B2 CoHf was studied in optPBE-vdW (remark: not the ground state), where its formation energy equals -0.42 eV/atom. Experiment gives it a formation enthalpy of -95 kJ/mol (experimental value quoted from Guo and Kleppa).

Within HSE06, NaAgSe (space group F-43m) is found to have an electron effective mass of 0.12 m_e.

Ti2Pt2Ag2InAl (space group P-4m2) was studied in MACE-MPA-0 (machine-learned potential), where its formation energy equals -0.49 eV/atom.

HfGe5N8 (space group F-43m) was studied in mBEEF, where its electron effective mass equals 0.19 m_e.